Formula; Space group; Case; Theory; Remark; Result; measured
orthorhombic Si7C3Ge4; Imm2; -; PBEsol; -; longest distance from Ge to its first shell of neighbours 2.333 Å; -
B1 InAs; -; -; PBE; -; "lattice constant a 5.747 Å; density 6.639 g/cm³; mean distance to the nearest neighbour 2.874 Å"; InAs (F-43m): density 5.67 g/cm³
tetragonal Li2ZnNb2O7; I4/mmm; -; PBE; doubtful; hole mass (harmonic mean over directions) 2.289 m_e; -
tetragonal ScVZn2; P4/mmm; +3.6% shear strain between [100] and [001]; MACE-MPA-0 (machine-learned potential); -; "energy relative to the unstrained cell 4.577 meV/atom; shear stress 2.498 GPa"; -
rhombohedral InBi2FeO6; R3; -; PBE; -; formation energy -1.2 eV per atom; -
Sn2S2SeTe; P3m1; -; SCAN; -; density of states within about 0.2 eV of the Fermi level 0.216 states/eV per atom; -
rhombohedral InGa2AlO6; R3; -1.5% uniaxial strain along [1-100]; MACE-MPA-0 (machine-learned potential); -; "energy relative to the unstrained cell 1.797 meV/atom; uniaxial stress, positive in tension -3.720 GPa"; -
fcc Ir; Fm-3m; at 4.5 GPa; MEAM (force field); -; volume 14 Å³ per atom; Ir (Fm-3m) at ambient pressure: volume 14.15 Å³/atom (diffraction)
rhombohedral BiIn2SbTe6; R3m; -2% biaxial strain in the (001) plane; PBE+D3(BJ); -; strain normal to the (001) plane 2.557 %; -
orthorhombic FePt2Ni2; Imm2; -; PET-OMat-S (machine-learned potential); -; bulk modulus 182 GPa; -
orthorhombic Zr4CN3; Cmmm; -; LDA; -; volume 12 Å³ per atom; -
trigonal TiSnSe4; P3m1; +1.5% uniaxial strain along [0001]; LDA; -; volume 23 Å³ per atom; -
tetragonal RbAgO; I4/mmm; -; PBE; -; electron effective mass 0.54 electron masses; -
rhombohedral Sc2Se2Te; R3m; -; optB88-vdW; -; electron effective mass 0.51 electron masses; -
orthorhombic TlGaPAs; Pmm2; +2% uniaxial strain along [001], other dimensions held; PET-MAD-S 1.6 (machine-learned potential); -; "energy relative to the unstrained cell 2.865 meV/atom; uniaxial stress, positive in tension 1.807 GPa"; -
rutile SnO2; -; -2.4% biaxial strain in the (110) plane; HSE06@PBE; -; theoretical smallest direct gap 2.857 eV; SnO2 (P42/mnm): band gap 3.6 eV (n-type)